Calculated properties

Within HSE, a neutral phosphorus-on-copper antisite defect in CuK2P (space group Cmcm, orthorhombic) (32-atom supercell) is found to have a computed largest Eg near the Fermi energy of 1.443 eV and a computed HOMO-LUMO gap of 1.443 eV. Mg3O4V (space group P2/c, monoclinic) was studied in HSE, where its computed largest Eg near the Fermi energy equals 3.337 eV, its computed HOMO-LUMO gap equals 3.337 eV and its maximum local spin moment equals 2.579 μ_B. InN8Sc6Y (space group P4/mmm, tetragonal) was studied in CAM-B3LYP, where its computed largest Eg near the Fermi energy equals 4.203 eV and its computed HOMO-LUMO gap equals 4.203 eV. A neutral arsenic-on-phosphorus antisite defect (site 1 of 4) in ordered AlP0.8As0.2 (space group Cm, monoclinic) (50-atom supercell) was studied in r²SCAN, where its computed largest Eg near the Fermi energy equals 1.827 eV and its computed HOMO-LUMO gap equals 1.827 eV. A gold atom occupying a copper lattice site in stannite-type copper zinc tin selenide (on 1 of 8 sublattice sites) was studied in DFT-LDA, where its computed largest Eg near the Fermi energy equals 0.423 eV and its computed HOMO-LUMO gap equals 0.000 eV. In experiments on undoped Cu2ZnSnSe4 (tetragonal (kesterite or stannite), I-4), the band gap is 0.95 eV (300 K, spectroscopic ellipsometry). AgKPRb (space group Amm2, orthorhombic) was studied in r²SCAN, where its computed largest Eg near the Fermi energy equals 1.418 eV and its computed HOMO-LUMO gap equals 1.418 eV. An antimony atom occupying a selenium lattice site (site 2 of 4) in silicon(IV) selenide (space group P21/c, monoclinic) (on 1 of 16 sublattice sites) was studied in HISS (remark: doubtful), where its computed largest Eg near the Fermi energy equals 1.540 eV. Measurements on undoped SiSe2 (phase not stated) find a band gap of 2.4 eV. Within WC, CuO7Rb4Si2 (space group P-1, triclinic) (remark: doubtful) is found to have a computed largest Eg near the Fermi energy of 1.522 eV. Sb substituting for Sn in Mg3CdSn2O8 (space group C2/m) (1 in 4) was studied in GGA-PBEsol, where its computed largest Eg near the Fermi energy equals 0.912 eV and its computed HOMO-LUMO gap equals 0.000 eV. A neutral missing tellurium atom (next to 2 Cd and 2 Hg) in ordered Cd0.75Hg0.25Te (space group Pmm2, orthorhombic) (32-atom supercell) was studied in GGA-PBEsol, where its computed largest Eg near the Fermi energy equals 0.767 eV and its computed HOMO-LUMO gap equals 0.767 eV. Experiment gives Cd0.75Hg0.25Te (alloy, F-43m) an optical gap of 1.15 eV (film, electrodeposited as x = 0.72, annealed at 300 C with Hg loss, optical absorption). Within HSE, dibismuth triselenide (space group R-3c, rhombohedral) is found to have a computed largest Eg near the Fermi energy of 1.080 eV and a computed HOMO-LUMO gap of 1.080 eV. As measured, Bi2Se3 (R-3m) has a band gap of 0.29 eV. A neutral native sulfur interstitial in chromium thiochloride (space group Pmmn, orthorhombic) (24-atom supercell) was studied in rVV10, where its computed largest Eg near the Fermi energy equals 0.458 eV and its computed HOMO-LUMO gap equals 0.458 eV. Within r2SCAN0, ilmenite nickel titanium trioxide (remark: not the ground state) is found to have a computed largest Eg near the Fermi energy of 5.361 eV, a computed HOMO-LUMO gap of 5.361 eV and a maximum local spin moment of 1.759 μ_B. As measured, it has an ordered moment of 2.3 μB (for Ni, neutron diffraction). Within DD-r2SCANH, a neutral missing bromine atom (site 3 of 4) in molybdenum(III) bromide (space group Pmmn, orthorhombic) (32-atom supercell) (remark: doubtful) is found to have a computed largest Eg near the Fermi energy of 2.296 eV. Within HSE, B substituting for Si in gamma-Y2Si2O7 (space group P21/c) (1 in 8) is found to have a computed largest Eg near the Fermi energy of 4.141 eV, a computed HOMO-LUMO gap of 2.191 eV, a total magnetic moment per cell of 1 μ_B and a maximum local spin moment of 0.530 μ_B. Within HSE, a neutral missing bromine atom in BrNaO2 (space group P21/c, monoclinic) (32-atom supercell) (remark: doubtful) is found to have a computed largest Eg near the Fermi energy of 1.175 eV, a total magnetic moment per cell of 0.000 μ_B and a maximum local spin moment of 0.000 μ_B. Within DFT-LDA, a lutetium atom occupying a barium lattice site in cubic barium metastannate (space group Pm-3m, cubic) (on 1 of 8 sublattice sites) is found to have a computed largest Eg near the Fermi energy of 0.906 eV and a computed HOMO-LUMO gap of 0.000 eV. When undoped BaSnO3 (cubic perovskite, Pm-3m) is measured, the band gap is 2.95 eV (single crystal, optical transmission). Within DSH, an arsenic atom occupying a bismuth lattice site in pyroxene-type BiGaO3 (on 1 of 8 sublattice sites) is found to have a computed largest Eg near the Fermi energy of 3.850 eV and a computed HOMO-LUMO gap of 3.850 eV. Within GGA-PBEsol, a gallium atom occupying a tin lattice site in CaF6Sn (space group Fm-3m, cubic) (on 1 of 4 sublattice sites) is found to have a computed largest Eg near the Fermi energy of 5.303 eV and a computed HOMO-LUMO gap of 0.000 eV. A silicon atom occupying an arsenic lattice site (site 2 of 2) in As3Cs2 (space group Fmmm, orthorhombic) (on 1 of 18 sublattice sites) was studied in DD-RSH-CAM, where its computed largest Eg near the Fermi energy equals 0.972 eV, its computed HOMO-LUMO gap equals 0.972 eV, its total magnetic moment per cell equals 1 μ_B and its maximum local spin moment equals 0.196 μ_B. Within HSE, N3NbSr2 (space group C2/c, monoclinic) is found to have a computed largest Eg near the Fermi energy of 3.415 eV and a computed HOMO-LUMO gap of 3.415 eV. Within sX-LDA, GeAs2Te4 (space group R-3m) is found to have a computed largest Eg near the Fermi energy of 0.439 eV and a computed HOMO-LUMO gap of 0.439 eV. As substituting for N in Ba3NF3 (space group P21/m) (1 in 4) was studied in HSE, where its computed largest Eg near the Fermi energy equals 2.232 eV and its computed HOMO-LUMO gap equals 2.232 eV. A silicon atom occupying a tin lattice site in stannic sulfide (space group Fd-3m, cubic) (dopant: Si, 25%) was studied in DD-RSH-CAM, where its computed largest Eg near the Fermi energy equals 2.144 eV and its computed HOMO-LUMO gap equals 2.144 eV. When undoped SnS2 (CdI2 type, berndtite, P-3m1) is measured, the band gap is 2.2 eV.